- Bi3InSb2Te9, neutral Te vacancy (V_Te) (site 7 of 9) in a sheet, 30-atom cell: DFT-LDA calculated widest band gap in the vicinity of the Fermi level 0.247 eV, calculated HOMO-LUMO gap 0.247 eV
- MgMo3S4 [P-1, #2], Se incorporated on the S sublattice (Se_S) (site 3 of 4), 1 in 16: evGW0@PBEsol calculated widest band gap in the vicinity of the Fermi level 1.605 eV, calculated HOMO-LUMO gap 1.605 eV
- ZrPtSSe3, Sn substituting for Zr in a sheet, 1 in 6: GGA-PBEsol calculated widest band gap in the vicinity of the Fermi level 0.713 eV, calculated HOMO-LUMO gap 0.713 eV
- Rb2SrCdAs2 [P-4m2], Li substituting for Cd, 1 in 4: GGA-PBEsol calculated widest band gap in the vicinity of the Fermi level 0.650 eV, calculated HOMO-LUMO gap 0.000 eV
- Na2TlInS4 [P2/m, #10]: HSE calculated widest band gap in the vicinity of the Fermi level 1.588 eV, calculated HOMO-LUMO gap 1.588 eV
- GaAl3Sb4 [Pmm2]: HSE calculated widest band gap in the vicinity of the Fermi level 1.387 eV, calculated HOMO-LUMO gap 1.387 eV
- CaSnO3 [R-3, #148], Co incorporated on the Ca sublattice (Co_Ca), 1 in 8: optB88-vdW calculated widest band gap in the vicinity of the Fermi level 0.849 eV, calculated HOMO-LUMO gap 0.849 eV [experiment: undoped CaSnO3 (R-3): band gap = 4.4 eV (powder, optical absorption)]
- ZrSn3S4Se4 [C2/m, #12], As incorporated on the S sublattice (As_S) (next to 3 Sn), 12.5% As: HSE calculated widest band gap in the vicinity of the Fermi level 0.439 eV, calculated HOMO-LUMO gap 0.000 eV
- Mg2SiO4 [Fd-3m, #227], Ta incorporated on the Mg sublattice (Ta_Mg), 1 in 8: HSE calculated widest band gap in the vicinity of the Fermi level 4.202 eV, calculated HOMO-LUMO gap 1.495 eV, net spin magnetisation per cell 1 μ_B [experiment: undoped Mg2SiO4 (forsterite, Pnma): optical gap = 7.5 eV (single crystal, onset of absorption, possibly excitonic, band gap may be higher, optical transmission)]
- wurtzite-stannite Cu2MnGeS4, neutral Cu antisite on the Ge site (Cu_Ge), 32-atom cell: HISS calculated widest band gap in the vicinity of the Fermi level 1.409 eV, calculated HOMO-LUMO gap 0.257 eV, net spin magnetisation per cell 17 μ_B, maximum local spin moment 4.400 μ_B [experiment: undoped Cu2MnGeS4 (Pmn21): band gap = 1.9 eV]
- Ba2P7Br [P2_1/m, #11]: PBE0 calculated widest band gap in the vicinity of the Fermi level 3.174 eV, calculated HOMO-LUMO gap 3.174 eV
- MgZn7SSe7 [Cm, #8], neutral interstitial S (S_i), 32-atom cell: rSCAN calculated widest band gap in the vicinity of the Fermi level 1.796 eV, calculated HOMO-LUMO gap 1.796 eV
- K2NaMnCl6 [I4/m, #87], neutral interstitial K (K_i), 30-atom cell: DD-PBE0 calculated widest band gap in the vicinity of the Fermi level 1.495 eV, calculated HOMO-LUMO gap 0.595 eV, net spin magnetisation per cell 13 μ_B, maximum local spin moment 4.491 μ_B
- CdHgZnS3 [Pmm2, #25]: r²SCAN calculated widest band gap in the vicinity of the Fermi level 1.043 eV, calculated HOMO-LUMO gap 1.043 eV
- CdHg7S3Te5 [P1, #1], neutral S vacancy (V_S) (site 2 of 3), 32-atom cell: HSE calculated widest band gap in the vicinity of the Fermi level 0.981 eV, calculated HOMO-LUMO gap 0.981 eV
- HfVF6 [Fm-3m], neutral F vacancy, 32-atom cell: PBEsol0 calculated widest band gap in the vicinity of the Fermi level 2.799 eV, calculated HOMO-LUMO gap 2.799 eV, net spin magnetisation per cell 13 μ_B, maximum local spin moment 2.530 μ_B
- Ra2ScSbO6 [Fm-3m]: DD-RSH-CAM calculated widest band gap in the vicinity of the Fermi level 6.374 eV, calculated HOMO-LUMO gap 6.374 eV
- Ca2NbN3 [Cmc21], C substituting for N (5-fold site), 5.56% C: HSE calculated widest band gap in the vicinity of the Fermi level 1.738 eV, calculated HOMO-LUMO gap 1.612 eV, net spin magnetisation per cell 1 μ_B, maximum local spin moment 0.473 μ_B
- W2Mo3S9Se, two-dimensional structure: HISS calculated widest band gap in the vicinity of the Fermi level 2.249 eV, calculated HOMO-LUMO gap 2.249 eV
- Rb2MgCdF6 [Fm-3m, #225], Hg incorporated on the Cd sublattice (Hg_Cd), 1 in 4: DD-PBE0 calculated widest band gap in the vicinity of the Fermi level 9.094 eV, calculated HOMO-LUMO gap 9.094 eV
- V2OF4 [P-1, #2], Ti incorporated on the vanadium sublattice (Ti_V), 1 in 8: HSE12 calculated widest band gap in the vicinity of the Fermi level 2.494 eV, calculated HOMO-LUMO gap 2.494 eV, net spin magnetisation per cell 15 μ_B, maximum local spin moment 2.328 μ_B
- Mo3S4 [R-3, #148]: BLYP calculated widest band gap in the vicinity of the Fermi level 0.429 eV, calculated HOMO-LUMO gap 0.000 eV [experiment: band gap = 0 eV (Mo6PbS8 type, a metal, no gap)]
- Sr3V2O8 [R-3m, #166], Al incorporated on the vanadium sublattice (Al_V), 12.5% Al: DD-r2SCANH (remark: doubtful: the cell's symmetry or starting geometry may have kept it from a lower structure) calculated widest band gap in the vicinity of the Fermi level 3.584 eV, calculated HOMO-LUMO gap 2.242 eV, maximum local spin moment 0.499 μ_B [experiment: undoped Sr3V2O8 (rhombohedral, R-3m): optical gap = 3.85 eV (fundamental absorption boundary, optical absorption)]
- Zr6CoCl15 [Im-3m], neutral Cu interstitial, 44-atom cell: DD-RSH-CAM (remark: doubtful: the cells may be in different spin or electronic states, so their differences needn't come from the stated change) calculated widest band gap in the vicinity of the Fermi level 0.651 eV, maximum local spin moment 2.255 μ_B
- ScGa5Al2N8 [Cm, #8], Si incorporated on the Ga sublattice (Si_Ga) (site 5 of 5), 1 in 10: HSE calculated widest band gap in the vicinity of the Fermi level 3.440 eV, calculated HOMO-LUMO gap 0.000 eV
- RuAl3 [P4_2/mnm, #136], Si incorporated on the Al sublattice (Si_Al) (9-fold site), 1 in 24: HSE calculated widest band gap in the vicinity of the Fermi level 0.341 eV, calculated HOMO-LUMO gap 0.000 eV
- Mg2BiAsO6 [Cmcm], Cl substituting for O (4-fold site), 1 in 24: HSE calculated widest band gap in the vicinity of the Fermi level 4.098 eV, calculated HOMO-LUMO gap 0.000 eV
- Ba2CaF6 [Immm, #71], Cs incorporated on the Ba sublattice (Cs_Ba), 1 in 8: DD-r2SCANH calculated widest band gap in the vicinity of the Fermi level 8.962 eV, calculated HOMO-LUMO gap 1.399 eV, net spin magnetisation per cell 1 μ_B, maximum local spin moment 0.344 μ_B
- InGa5Al2N8 [P3m1, #156], neutral interstitial Al (Al_i), 48-atom cell: HSE calculated widest band gap in the vicinity of the Fermi level 1.169 eV, calculated HOMO-LUMO gap 0.000 eV
- K3H2GeNO3 [P-1, #2]: HSE calculated widest band gap in the vicinity of the Fermi level 4.889 eV, calculated HOMO-LUMO gap 4.889 eV
- AlGe9Si2 [P1, #1], middle pair: HSE calculated widest band gap in the vicinity of the Fermi level 0.441 eV, calculated HOMO-LUMO gap 0.000 eV
- WMo3SSe7 [P3m1]: DD-r2SCANH calculated widest band gap in the vicinity of the Fermi level 0.991 eV, calculated HOMO-LUMO gap 0.991 eV